## Cd4ZnTe5 [Imm2]
vdW-DF-C09 results
volume: 33.3 Å³ per atom

## Pb$_3$SeTe$_2$ [C2/m], Immm order
MACE-MPA-0 (machine-learned potential) results
volume: 33.7 Å³ per atom

## Ni$_2$Pd [C2/c], +1.6% biaxial strain in the (010) plane
EAM (force field) results
volume: 12.7 Å³ per atom

## TiLi$_4$O$_4$ [Cmcm]
DFT (PBE) results
volume: 10.2 Å³ per atom

## SiO$_2$ [P6$_3$22], -1.2% biaxial strain in the (0001) plane
Tersoff (force field) results
volume: 16.2 Å³ per atom
experiment: unstrained SiO2 (P3121): volume 12.58 Å³/atom (diffraction)

## NiCoSi$_2$ [Pmc2$_1$], -2.4% biaxial strain in the (001) plane
GFN1-xTB (tight binding) results
volume: 12.7 Å³ per atom

## ordered Si$_{0.5}$Ge$_{0.5}$ [Cm]
revTPSS results
volume: 21.5 Å³ per atom

## SnSi$_5$ [P3m1], +2.4% biaxial strain in the (0001) plane
DFT (PBEsol) results
volume: 23.0 Å³ per atom

## BiKGe$_2$O$_6$ [I$\bar{4}$2m]
r²SCAN+rVV10 results
volume: 10.8 Å³ per atom

## LaKNBr [R3m], +0.8% biaxial strain in the (11-20) plane
PET-OMat-S+D3(BJ) (machine-learned potential) results
volume: 25.2 Å³ per atom

## Ir$_3$LaSi$_2$ [P6/mmm]
DFT-LDA results
volume: 16.3 Å³ per atom

## Sn2CdSeTe2 [P21/m]
PET-OMat-S (machine-learned potential) results
volume: 29.9 Å³ per atom

## SnInSr [Pnma]
DFT (PBEsol) results
volume: 29.4 Å³ per atom

## CsCl-type PtSc
r2SCAN meta-GGA results
volume: 17.8 Å³ per atom
experiment: volume 17.45 Å³/atom (diffraction)

## Ga$_3$AsSb$_2$ [Imm2], +0.5% uniaxial strain along [010]
DFT (PBEsol) results
volume: 26.7 Å³ per atom

## BiSb [P63mc]
PET-OMat-S (machine-learned potential) results
volume: 41.4 Å³ per atom

## PbZrO3 [Amm2]
r2SCAN meta-GGA results
volume: 14.7 Å³ per atom
experiment: volume 14.36 Å³/atom (diffraction)

## ordered Cd$_{0.5}$Hg$_{0.5}$Se [P3m1]
PET-OMat-S+D3(BJ) (machine-learned potential) results
volume: 29.2 Å³ per atom

## SnInTe$_2$ [P4/mmm], -1% biaxial strain in the (001) plane
MACE-MPA-0 (machine-learned potential) results
volume: 31.6 Å³ per atom

## WGeSi [I4mm], +1.5% biaxial strain in the (001) plane
DFT (PBE) results
volume: 14.9 Å³ per atom

## V$_3$Sb$_7$ [Im$\bar{3}$m]
DFT (PBEsol) results
volume: 21.1 Å³ per atom

## ordered Sn$_{0.875}$Ge$_{0.125}$ [P$\bar{4}$3m]
GFN1-xTB (tight binding) results
volume: 32.7 Å³ per atom

## ordered Bi$_2$S$_{1.5}$Te$_{1.5}$ [C2/m], at 3 GPa
PET-OMat-S+D3(BJ) (machine-learned potential) results
volume: 28.3 Å³ per atom

## erbium niobium oxide ErNbO₄ [I-4m2], +3% biaxial strain parallel to (001)
SevenNet-0 (machine-learned potential) results
volume: 15.3 Å³ per atom

## GeC$_5$Si$_2$ [Cm], +1% uniaxial strain along [100]
DFT (PBE) results
volume: 9.7 Å³ per atom

## SnGe4Si7 [Cm], +2.25% uniaxial strain along [010]
DFT (PBE) results
volume: 22.9 Å³ per atom

## ordered Sn$_{0.1}$Si$_{0.9}$ [I$\bar{4}$m2]
GFN1-xTB (tight binding) results
volume: 22.8 Å³ per atom

## RuMo [P$\bar{6}$m2]
DFT (PBE) results
volume: 14.8 Å³ per atom

## beta-AuMn, -1.5% biaxial strain in the (111) plane
DFT (PBE) results
volume: 16.1 Å³ per atom

## BaSrHf2O6 [Fm-3m]
DFT (PBE) results
volume: 14.7 Å³ per atom

## SiC [P3m1], -0.75% biaxial strain in the (0001) plane
DFT (PBE) results
volume: 10.4 Å³ per atom
experiment: unstrained SiC (51-layer polytype, R3m): volume 10.34 Å³/atom (diffraction)

## TiGeSi$_4$N$_8$ [I$\bar{4}$]
DFT (PBE) results
volume: 10.6 Å³ per atom